DFT (r2SCAN) run on calcium peroxide (I4/mmm) finished: atomic volume = 12.0 Å³ per atom
DFT (r2SCAN) run on Zr₂Co₂Ga₃Al₇ (102) (Pma2), ISPIN = 1 finished: surface energy σ = 1.46 J/m2
DFT (r2SCAN) run on AlB₁₁C₃N₁₀ (Aem2) finished: total magnetic moment per atom = 0.00 Bohr magnetons per atom
DFT (r2SCAN) run on GdAg24InRh6F48 (P-1) finished: bulk elastic modulus = 62 GPa
r2SCAN+rVV10 run on InGa₂AlO₆ (Pna2₁) finished: density = 5.92 g/cc, energy above the lowest-energy combination of other phases = 45 meV/atom, cohesion energy = 5.31 eV atom⁻¹
DFT (r2SCAN) run on BaCuSi (20-23) (P6₃/mmc) finished: WF = 2.42 eV
DFT (r2SCAN) run on BaFe₂Co (Cmcm) finished: density = 5.48 g/cc, energy above the lowest-energy combination of other phases = 569 meV/atom, cohesion energy = 3.58 eV atom⁻¹, electronic density of states at the Fermi level N(E_F) = 0.56 per eV per atom
hybrid DFT (HSE06) run on Mg3ZnBeTe5 (P1) finished: calculated energy gap = 3.18 eV
DFT (r2SCAN) run on GdCo₂AsN (112) (Cmcm) finished: r2SCAN molecular adsorption energy of NH₃ = -0.94 eV
DFT (r2SCAN) run on ScMgCu₄ (F-43m) finished: formation energy from the elements = -0.23 eV atom⁻¹
r2SCAN+rVV10 run on Chevrel-phase Mo₃Te₄ (11-23) finished: WF = 5.15 eV
DFT (r2SCAN) run on K₂UW₂O₁₀ (Pnma) finished: atomic volume = 15.6 Å³ per atom; vs measured: volume = 15.20 Å³/atom (diffraction)